DFT results

formula, symmetry, case, theory, remark, result, measured
GeSc2Te4, C2/m, -, r2SCAN meta-GGA, -, magnetic moment 0.00 μB/atom, -
LaCr3(BO3)4 (lanthanum chromium borate), R32, -, "r2SCAN+U, with HSE06's ε∞", -, static dielectric constant 13.4, -
As2RbRh2, I4/mmm, -, "r2SCAN, intrinsic part, bands filled at 300 K", -, spin Hall conductivity in r2SCAN with the spin along its own flow 69 ħ/e S/cm; spin Hall conductivity in r2SCAN 27 ħ/e S/cm, -
CrDyO6Te, P-31c, -, r2SCAN+U, -, volume 12.2 Å³/atom, -
NiPtF6, R-3, -, HSE06 hybrid DFT, -, theoretical least direct gap 4.31 eV; theoretical band gap with spin-orbit coupling 4.23 eV, -
PbSnTe2, R-3m, -, r2SCAN+rVV10, -, bulk modulus 46 GPa, -
Cu2CdGeSe3S, Cm, -, "an independent-particle absorption spectrum (r2SCAN+rVV10, shifted to HSE06's gap)", -, theoretical height of the onset of absorption above the band gap 0.04 eV; birefringence at 589 nm 0.222; refractive index at 589 nm 3.35, -
Nb3N2, Immm, -, HSE06 hybrid DFT, -, density 8.38 g/cm³; energy above competing phases 107 meV/atom, -
Ir3Ti4W, I4/mmm, -, "Meep, on r2SCAN", -, wire-grid extinction ratio at 248 nm 32.7 dB; wire-grid transmittance at 248 nm 54 %, -
AgGaS3Zn, C2221, -, r2SCAN meta-GGA, -, density 4.51 g/cm³; energy above competing phases 15 meV/atom; cohesive energy 3.41 eV/atom, -
BaIn2P2, P21/m, -, HSE06 hybrid DFT, -, theoretical least direct gap 0.92 eV; theoretical band gap with spin-orbit coupling 0.92 eV; density 5.17 g/cm³; energy above competing phases -18 meV/atom, -
HgMg2Te3, Imm2, "temperature: 600, bands: hse06, carriers: holes, doping: 19", perturbation theory (r2SCAN), -, "electronic permittivity, as AMSET was given it 6.6", -
BiSSbTe2, R3m, -, HSE06 hybrid DFT, -, "density-of-states mass of the electrons in HSE06 0.44 mₑ; complexity factor of the electrons in HSE06 3.6; electron mass in HSE06, in the lightest direction 0.14 mₑ; electron mass in HSE06, in the heaviest direction 0.75 mₑ; least vertical distance from the electrons' band to the next, near its edge, in HSE06 0.71 eV; assured complexity factor of the electrons in HSE06 3.6", -
SrZn2O3, Pmn21, carriers: electrons, "PBEsol, with the gap widened to HSE06's", -, electronic permittivity with the gap widened to HSE06's 3.7; static permittivity with the gap widened to HSE06's 11.8, -
La2SeSn, I41/amd, "temperature: 300, mass of: La, mass: 300.0", "Boltzmann equation in the hybrid HSE06, with La's mass set to 300", "without scattering by electrons; metallic, and in good metals electrons carry most of the heat; the lattice part leaves out scattering by electrons, so may be too high", "lattice thermal conductivity along b at 300 K by the Boltzmann equation in HSE06, with one element's mass changed 5.75 W/(m K); lattice thermal conductivity along c at 300 K by the Boltzmann equation in HSE06, with one element's mass changed 4.89 W/(m K)", -
BaIn5, P6/mmm, -, linear response in PBEsol, -, electron-phonon coupling λ 0.94, -
CaHgP4Si2, I-4, -, r2SCANh, -, "electronic permittivity 10.04; lowest optical vibration at Γ 50 cm⁻¹; highest vibration at Γ, with the longitudinal shift 527 cm⁻¹", -
Ba3TiO5, I4/mcm, -, r2SCAN meta-GGA, -, volume 17.6 Å³/atom, -
CuMg2, Fddd, -, r2SCAN with the coupling to phonons, -, "Sommerfeld coefficient γ in r2SCAN, with any correction for spin-orbit coupling 2.32 mJ/(mol K²)", -
Ta4Co2N, Fd-3m, -, "r2SCAN, with independent particles", -, film's extinction coefficient k at 193 nm 2.34; film's refractive index n at 193 nm 1.75; thickness for an optical density of 3 at 193 nm 46 nm, -
AgTa2Te4, Pm, -, Boltzmann equation in r2SCAN, -, "mean width of the phonons, as a share of their frequency, at 300 K by the Boltzmann equation in r2SCAN 15.11 %", -
SrGe(PO4)2, C2/m, -, HSE06 hybrid DFT, -, formation energy -2.44 eV/atom, -
Al3Ca2, Fdd2, -, linear response in r2SCAN, -, electron-phonon coupling λ 0.40, -
stannite CCdTS, I-42m, temperature: 300, "Boltzmann equation in PET-MAD, on a structure that the potential relaxed and DFT didn't", -, share of the lattice thermal conductivity that is tunnelling between modes at 300 K by the Boltzmann equation in a learned potential 2.44 %; share of the heat-carrying phonons' scattering that is by four-phonon collisions at 300 K by the Boltzmann equation in a learned potential 22.7 %; free path beyond which half of the heat is carried at 300 K by the Boltzmann equation in a learned potential 126.0 nm; lattice thermal conductivity along a at 300 K by the Boltzmann equation in a learned potential 5.91 W/(m K); lattice thermal conductivity along b at 300 K by the Boltzmann equation in a learned potential 5.91 W/(m K); lattice thermal conductivity along c at 300 K by the Boltzmann equation in a learned potential 5.21 W/(m K), -
GdSn, Cmcm, -, r2SCAN meta-GGA, -, bulk modulus 68 GPa, -
CaGa2S4, P21/c, -, HSE06 hybrid DFT, -, volume 23.0 Å³/atom, "volume = 22.55 Å³/atom (270 K, diffraction)"
NaO21Ra3Ta3Ti5, Cmc21, -, r2SCAN meta-GGA, -, volume 13.1 Å³/atom, -
Mn4NbTi5, P4/mmm, -, "Meep, on r2SCAN", -, wire-grid extinction ratio at 365 nm 41.5 dB; wire-grid transmittance at 365 nm 63 %, -
sodalite-type Al6O12SeSr4, -, -, r2SCAN meta-GGA, -, volume 17.6 Å³/atom, -
ordered Mg0.25Cd0.75S, Pmn21, temperature: 300, r2SCAN meta-GGA, -, lattice thermal conductivity in its best direction at 300 K by the Boltzmann equation in r2SCAN 7.35 W/(m K); mean lattice thermal conductivity with one isotope of each element at 300 K by the Boltzmann equation in r2SCAN 7.17 W/(m K); share of the heat-carrying phonons' scattering that is by four-phonon collisions at 300 K by the Boltzmann equation in r2SCAN 21.0 %; free path beyond which half of the heat is carried at 300 K by the Boltzmann equation in r2SCAN 160.1 nm; lattice thermal conductivity along a at 300 K by the Boltzmann equation in r2SCAN 6.85 W/(m K); lattice thermal conductivity along b at 300 K by the Boltzmann equation in r2SCAN 6.68 W/(m K), -
zinc-blende BeSe, F-43m, -, r2SCAN meta-GGA, -, lattice thermal conductivity along a at 300 K by the Boltzmann equation in r2SCAN 99.84 W/(m K); lattice thermal conductivity along b at 300 K by the Boltzmann equation in r2SCAN 99.84 W/(m K); lattice thermal conductivity along c at 300 K by the Boltzmann equation in r2SCAN 99.84 W/(m K); free path beyond which half of the heat is carried at 300 K by the Boltzmann equation in r2SCAN 123.9 nm; mean lattice thermal conductivity with one isotope of each element at 300 K by the Boltzmann equation in r2SCAN 238.36 W/(m K); share of the heat-carrying phonons' scattering that is by four-phonon collisions at 300 K by the Boltzmann equation in r2SCAN 7.9 %, -
Ac3O6Tl, Cmc21, -, r2SCAN meta-GGA, -, density 8.87 g/cm³; energy above competing phases -22 meV/atom; cohesive energy 5.90 eV/atom, -